Computed values

Within SevenNet-0 (machine-learned potential), RuWCN (No. 38) (remark: without LO-TO splitting) is found to have a highest-frequency Γ mode without LO–TO splitting of 672 cm⁻¹. Within HSE03, Ti2N (P-3m1) (+3.6% shear strain between [11-20] and [1-100]) (remark: without LO-TO splitting) is found to have a highest-frequency Γ mode without LO–TO splitting of 619 cm⁻¹. Au2ZnGeTe4 (I-42m) was studied in PET-MAD-S 1.6 (machine-learned potential) (remark: without LO-TO splitting), where its highest-frequency Γ mode without LO–TO splitting equals 209 cm⁻¹. Within DFT-HSE06, W₂NbB₂ (No. 127) (remark: without LO-TO splitting) is found to have a highest-frequency Γ mode without LO–TO splitting of 607 cm⁻¹. Within DFT-PBEsol, ScCuPb (No. 216) (remark: without LO-TO splitting) is found to have a highest-frequency Γ mode without LO–TO splitting of 215 cm⁻¹. Within PET-OMat-S+D3(BJ) (machine-learned potential), KLiRbIrH₆ (No. 216) (remark: without LO-TO splitting) is found to have a highest-frequency Γ mode without LO–TO splitting of 2232 cm⁻¹. WPt₂ (No. 71) (uniaxially strained by -2.25% along [100], zero transverse strain) was studied in DFT-HSE06 (remark: without LO-TO splitting), where its highest-frequency Γ mode without LO–TO splitting equals 197 cm⁻¹. FeCo₂NiN (No. 123) was studied in DFT-PBEsol (remark: without LO-TO splitting), where its highest-frequency Γ mode without LO–TO splitting equals 679 cm⁻¹. Within DFT-PBEsol, Y₂PdTe (No. 166) (remark: without LO-TO splitting) is found to have a highest-frequency Γ mode without LO–TO splitting of 161 cm⁻¹. Within DFT-r2SCAN, NbPd₂Al (No. 123) (under 4 GPa pressure) (remark: without LO-TO splitting) is found to have a highest-frequency Γ mode without LO–TO splitting of 326 cm⁻¹. Ba₄MgZn (No. 123) was studied in DFT-PBEsol (remark: without LO-TO splitting), where its highest-frequency Γ mode without LO–TO splitting equals 162 cm⁻¹. Within PET-OMAD-S (machine-learned potential), YHfGe (P4/nmm) (remark: without LO-TO splitting) is found to have a highest-frequency Γ mode without LO–TO splitting of 186 cm⁻¹. NiPdAg₂O₄ (No. 10) (under biaxial strain of +1% in the (001) plane) was studied in DFT-r2SCAN (remark: without LO-TO splitting), where its highest-frequency Γ mode without LO–TO splitting equals 631 cm⁻¹. Within DFT-r2SCAN, Ag3TaSSe3 (R3m) (-2.25% biaxial strain in the (0001) plane) (remark: without LO-TO splitting) is found to have a highest-frequency Γ mode without LO–TO splitting of 385 cm⁻¹. Sn₃HfO₈ (No. 71) was studied in DFT-r2SCAN (remark: without LO-TO splitting), where its highest-frequency Γ mode without LO–TO splitting equals 780 cm⁻¹. KRhS₂ (No. 164) was studied in PET-MAD-S 1.6 (machine-learned potential) (remark: without LO-TO splitting), where its highest-frequency Γ mode without LO–TO splitting equals 319 cm⁻¹. MgZnIn₂F₆ (No. 225) was studied in vdW-DF3-opt1 (remark: without LO-TO splitting), where its highest-frequency Γ mode without LO–TO splitting equals 469 cm⁻¹. Sc₂ZrTiCu₈ (No. 139) was studied in DFT-PBEsol (remark: without LO-TO splitting), where its highest-frequency Γ mode without LO–TO splitting equals 282 cm⁻¹. ScNbO₄ (scandium niobate) (No. 36) was studied in HSEsol (remark: without LO-TO splitting), where its highest-frequency Γ mode without LO–TO splitting equals 987 cm⁻¹. Within DFT (LDA), RbAlF4 (P4/mmm) (remark: without LO-TO splitting) is found to have a highest-frequency Γ mode without LO–TO splitting of 683 cm⁻¹. MoNi₂ (No. 227) was studied in DFT-PBEsol (remark: without LO-TO splitting), where its highest-frequency Γ mode without LO–TO splitting equals 438 cm⁻¹. Within DFT-PBEsol, Cs₄SeTe (No. 166) (remark: without LO-TO splitting) is found to have a highest-frequency Γ mode without LO–TO splitting of 96 cm⁻¹. Au₈SF₆ (No. 148) was studied in DFT-HSE06 (remark: without LO-TO splitting), where its highest-frequency Γ mode without LO–TO splitting equals 419 cm⁻¹. Ag₂CuIn (No. 25) was studied in DFT-r2SCAN (remark: doubtful: it relaxed to a cell whose proportions differ from the given one's by over 8%; without LO-TO splitting), where its highest-frequency Γ mode without LO–TO splitting equals 163 cm⁻¹. FeSi (iron monosilicide) (No. 221) (under biaxial strain of -1% in the (111) plane) was studied in DFT-HSE06 (remark: without LO-TO splitting), where its highest-frequency Γ mode without LO–TO splitting equals 352 cm⁻¹. In experiments on unstrained FeSi (cubic B20, P213), the highest zone-centre phonon is 436 cm⁻¹ (Raman scattering). Pb₂TeI₂ (No. 166) was studied in rVV10 (remark: without LO-TO splitting), where its highest-frequency Γ mode without LO–TO splitting equals 112 cm⁻¹. Within DFT-r2SCAN, LiCu₂AsS₄ (No. 121) (remark: without LO-TO splitting) is found to have a highest-frequency Γ mode without LO–TO splitting of 371 cm⁻¹. Within DFT-HSE06, Y₂LuInO (No. 123) (under 15 GPa pressure) (remark: without LO-TO splitting) is found to have a highest-frequency Γ mode without LO–TO splitting of 507 cm⁻¹. Within GFN1-xTB (tight binding), AlB3P3As (Pm) (remark: without LO-TO splitting) is found to have a highest-frequency Γ mode without LO–TO splitting of 711 cm⁻¹. LiI (lithium iodide) (No. 164) (+1% uniaxial strain parallel to [11̄00]) was studied in vdW-DF2 (remark: without LO-TO splitting), where its highest-frequency Γ mode without LO–TO splitting equals 275 cm⁻¹. Experiment gives LiI (Fm-3m) a highest zone-centre phonon of 144 cm⁻¹ (film, far-infrared transmission). Within DFT-r2SCAN, Mg3CdS4 (Cmmm) (remark: without LO-TO splitting) is found to have a highest-frequency Γ mode without LO–TO splitting of 332 cm⁻¹. Within PET-OMat-S (machine-learned potential), Mg₂La₃Zn (No. 65) (remark: without LO-TO splitting) is found to have a highest-frequency Γ mode without LO–TO splitting of 199 cm⁻¹.